Ge1 N4 Si1 Zn2 (Pc), (001)-plane biaxial strain: -1%
functional: PBEsol
longest Zn bond length in the first coordination shell: 2.046 angstrom
out-of-plane strain normal to (001): 0.742 %

TaGe2 (P6222), +0.75% biaxial strain in the (0001) plane
functional: PBEsol
a-axis length: 4.981 angstrom
lattice parameter c: 6.722 angstrom
theoretical density: 11.25 g/cc
mean nearest-neighbour distance: 2.656 angstrom
shortest center-to-vertex distance in the Ge coordination polyhedron: 2.651 angstrom
longest Ge bond length in the first coordination shell: 2.897 angstrom
expt.: unstrained TaGe2 (CrSi2 type, P6222): density = 11.28 g/cm³ (pycnometric); unstrained TaGe2 (hexagonal, P6222): a = 4.95, c = 6.74 Å

α-Zr2N2S, (11-20)-plane biaxial strain: +1.2%
functional: PET-OMat-S+D3(BJ) (machine-learned potential)
volume: 14.5 Å³ per atom
expt.: unstrained Zr2N2S (P-3m1): volume = 14.43 Å³/atom (diffraction)

ReCoCuPb (F-43m), on the lattice of MnCoCuPb
functional: WC
total magnetic moment per atom: 0.61 Bohr magnetons per atom

ScIn2GaO6 (P-6m2)
functional: r2SCAN
volume: 12.2 Å³ per atom

Ti4NiP (P4/mcc), -0.75% biaxial strain in the (100) plane
functional: PBEsol
remark: doubtful
out-of-plane strain normal to (100): 0.893 %

Al3O4 (Imma), at 6 GPa
functional: PBE
volume: 9.5 Å³ per atom

C1 N1 V2 (P4/mmm)
functional: PBEsol
average DOS within approximately ±0.2 eV of the Fermi level: 0.662 states/eV per atom
mean magnitude of the group velocity on the Fermi surface: 4.501 10⁵ m/s

chalcopyrite BeSiN2
functional: PET-OMat-S (machine-learned potential)
volume: 8.5 Å³ per atom
expt.: BeSiN2 (Pna21): volume = 8.36 Å³/atom (diffraction)

Cd5 Hg1 Se5 Te1 (Cm)
functional: PBEsol
theoretical density: 6.069 g/cc
mean nearest-neighbour distance: 2.651 angstrom
a-axis length: 14.46 angstrom
unit-cell edge length b: 4.368 angstrom
lattice parameter c: 12.30 angstrom
β (conventional cell): 115.2 deg

cotunnite-type SrH2
functional: RPBE
electron effective mass: 0.64 m_e

Al6 As6 In1 P1 (Imm2), constrained to the GaAl6PAs6 lattice
functional: PBE
hole effective mass mh* harmonically averaged over directions: 0.269 m_e

WMoTe4, sheet, +1% biaxial strain in its plane
functional: PBEsol+SOC
vacuum work function: 4.51 eV

Ga7BP8 (Pm), on the lattice of Ga7BAs8
functional: HSE06@PBE
calculated VBM–CBM gap: 1.53 eV

ordered ZnSe0.5Te0.5 (Amm2)
functional: MACE-MPA-0 (machine-learned potential)
formation energy per atom: -0.36 eV/atom

GaAlTe3 (C2/m)
functional: PET-MAD-S 1.6 (machine-learned potential)
lowest zone-center optical phonon frequency (negative if imaginary): -42.26 cm^-1

As1 Bi1 Ga1 In1 (R3m)
functional: PBE
formation energy per atom: -0.11 eV/atom

Mo3 Se6 Te2 W1 (P3m1)
functional: rev-vdW-DF2
calculated VBM–CBM gap: 0.68 eV

Bi4S3Se3, sheet
functional: MACE-MPA-0 (machine-learned potential)
formation energy per atom: -0.34 eV/atom

Mg1 O1 (Fm-3m), P = 20 GPa
functional: PBEsol
volume: 8.4 Å³ per atom
expt.: Mg1 O1 (Fm-3m) at ambient pressure: volume = 9.33 Å³/atom (diffraction)

Hg2 Te3 Zn1 (C2), (100)-plane biaxial strain: +1%
functional: r2SCAN
calculated VBM–CBM gap: 0.82 eV

Ga1 O6 Pb2 Sb1 (P4/mmm), uniaxially strained by +1.5% along [110]
functional: PBEsol
strain energy Es: 2.044 meV/atom
uniaxial normal stress (compression negative): 3.672 GPa

Ba1 Fe2 O6 Sn1 (P4/mmm)
functional: PET-OMat-S (machine-learned potential)
bulk modulus K: 140 GPa

As2 W1 (C2/m), (010)-plane biaxial strain: -0.8%
functional: PBE
volume: 17.1 Å³ per atom

Pb4SSe3 (P4/mmm), -4.5% uniaxial strain along [001]
functional: GFN1-xTB (tight binding)
lowest zone-center optical phonon frequency (negative if imaginary): -96.42 cm^-1

T2-MgAl2C2, (11-20)-plane biaxial strain: -0.8%
functional: LDA
electron effective mass: 0.37 m_e

Cd1 Te3 Zn2 (C222_1), (100)-plane biaxial strain: +1.5%
functional: revPBE+D3
volume: 31.3 Å³ per atom

ordered PbS0.5Se0.5 (R-3m), uniaxially strained by -1.5% along [1-100], zero transverse strain
functional: PBE
mean nearest-neighbour distance: 3.005 angstrom
shortest center-to-vertex distance in the Pb coordination polyhedron: 2.984 angstrom
longest Pb bond length in the first coordination shell: 3.087 angstrom

Al1 Ga1 P4 Sc2 (P4/mmm)
functional: PET-MAD-S 1.6 (machine-learned potential)
bulk modulus K: 94 GPa

Y-123 (YBa2Cu3O7), uniaxially strained by +1% along [100]
functional: r2SCAN
remark: doubtful
average DOS within approximately ±0.4 eV of the Fermi level: 0.284 states/eV per atom
strain energy Es: 0.465 meV/atom

Bi2Te2S (R-3m)
functional: r2SCAN+rVV10
remark: without LO-TO splitting
ω_max(Γ): 202 cm^-1

Al1 I3, two-dimensional (2D) nanosheet, biaxial in-plane strain ε = +1%
functional: PBEsol
EA: 3.80 eV